Computed values

Within DFT-r2SCAN, Cu2ZnGeSeS3 (Cm) is found to have a cell volume per atom of 19.3 Å³/atom. Within r2SCAN+D3(BJ), 1T-HfS2 (P-3m1) (at 4 GPa) is found to have a cell volume per atom of 20.5 Å³/atom. Within DFT-r2SCAN, LaHf$_{2}$Cd$_{3}$In$_{6}$ (C2/m, monoclinic) is found to have a cell volume per atom of 23.0 Å³/atom. MgAu$_{2}$Sn (Pm, monoclinic) was studied in DFT-r2SCAN, where its cell volume per atom equals 20.2 Å³/atom. Within DFT-PBEsol, MgCaO$_{2}$ (R3m, rhombohedral) (at a pressure of 4 GPa) is found to have a cell volume per atom of 14.1 Å³/atom. HfZrPd$_{3}$Ag (Imm2, orthorhombic) was studied in DFT-r2SCAN, where its cell volume per atom equals 17.4 Å³/atom. Within MACE-MPA-0 (machine-learned potential), Al$_{2}$BAs$_{3}$ (P3m1, trigonal) (+2% isotropic strain within the (0001) plane) is found to have a cell volume per atom of 21.1 Å³/atom. PbLaNaSeTe$_{2}$ (Cmcm, orthorhombic) was studied in MACE-MPA-0 (machine-learned potential), where its cell volume per atom equals 32.3 Å³/atom. RbPtH$_{2}$ (Cmcm, orthorhombic) was studied in DFT-r2SCAN, where its cell volume per atom equals 20.2 Å³/atom. In experiments on unstrained NiFe (P4/mmm), the volume is 11.49 Å³/atom (diffraction). Within DFT-PBEsol, L10 NiFe (+1% isotropic strain within the (110) plane) is found to have a cell volume per atom of 10.9 Å³/atom. BaSr2Cd (I4/mmm) was studied in HISS, where its cell volume per atom equals 48.2 Å³/atom. Experimentally, unstrained KGdTe2 (R-3m) has a volume of 35.66 Å³/atom (diffraction). KGdTe$_{2}$ (R$\bar{3}$m, rhombohedral) (uniaxial strain ∥ [0001]: -0.8%) was studied in DFT-PBEsol, where its cell volume per atom equals 34.7 Å³/atom. Sc3ZnAlIn (I4/mmm) was studied in DFT-r2SCAN, where its cell volume per atom equals 20.0 Å³/atom. Within DFT-r2SCAN, La$_{2}$GaNiB$_{2}$N$_{2}$ (P$\bar{4}$m2, tetragonal) is found to have a cell volume per atom of 13.7 Å³/atom. Experiment gives TeO2 (P41212) a volume of 14.66 Å³/atom (diffraction). TeO2 (Fdd2) was studied in PET-OMAD-S (machine-learned potential) (remark: doubtful: it relaxed to a cell whose proportions differ from the given one's by over 8%), where its cell volume per atom equals 15.4 Å³/atom. Sc4YAl3N8 (R3m) was studied in DFT-HSE06, where its cell volume per atom equals 10.5 Å³/atom. Within SevenNet-l3i5 (machine-learned potential), Cd$_{3}$Sc$_{3}$As$_{3}$Se$_{2}$S (Cm, monoclinic) is found to have a cell volume per atom of 28.9 Å³/atom. CoCuPd8 (Cmmm) (at 9 GPa) was studied in DFT-PBEsol, where its cell volume per atom equals 13.4 Å³/atom. When unstrained AlN (P63mc) is measured, the volume is 10.43 Å³/atom (diffraction). wurtzite AlN (P6$_{3}$mc, hexagonal) (uniaxial strain ∥ [0001]: +0.5%) was studied in DFT (LDA), where its cell volume per atom equals 10.2 Å³/atom. Within r2SCAN+rVV10, Ag$_{2}$CoAl$_{3}$ (P4/mmm, tetragonal) is found to have a cell volume per atom of 14.4 Å³/atom. CsBeP (P6$_{3}$/mmc, hexagonal) was studied in DFT-PBEsol, where its cell volume per atom equals 23.5 Å³/atom. Within DFT-r2SCAN, InGa$_{2}$N$_{2}$As (P3m1, trigonal) (at a pressure of 5 GPa) is found to have a cell volume per atom of 15.6 Å³/atom. zinc-blende NiN was studied in SCAN, where its cell volume per atom equals 9.8 Å³/atom. AlCuN (P4/nmm) (at 12 GPa) was studied in DFT-HSE06, where its cell volume per atom equals 9.5 Å³/atom. HfZrMo$_{3}$Cr (R3m, rhombohedral) was studied in HSEsol+SOC, where its cell volume per atom equals 16.7 Å³/atom. 3R-Lu$_{2}$CCl$_{2}$ (at a pressure of 4.5 GPa) was studied in DFT (LDA), where its cell volume per atom equals 17.7 Å³/atom. Within PET-MAD-S 1.6 (machine-learned potential), ZnGa$_{2}$GeN$_{4}$ (Pm, monoclinic) is found to have a cell volume per atom of 11.4 Å³/atom. Within DFT-r2SCAN, LiScSTe (P3m1, trigonal) is found to have a cell volume per atom of 24.0 Å³/atom. Within DFT (LDA), InClBr$_{2}$ (Cm, monoclinic) is found to have a cell volume per atom of 28.2 Å³/atom. InGa$_{4}$PAs$_{4}$ (R3m, rhombohedral) (+1.5% isotropic strain within the (0001) plane) was studied in PET-OMAD-S+D3(BJ) (machine-learned potential), where its cell volume per atom equals 23.0 Å³/atom. Within r2SCAN+rVV10, K4PdP2S8 (P-1) is found to have a cell volume per atom of 25.3 Å³/atom. In the lab, unstrained MoS2 (R3m) shows a volume of 17.61 Å³/atom (diffraction). rhombohedral MoS$_{2}$ (uniaxial strain ∥ [1$\bar{1}$00]: -2%) was studied in LDA+SOC, where its cell volume per atom equals 16.7 Å³/atom.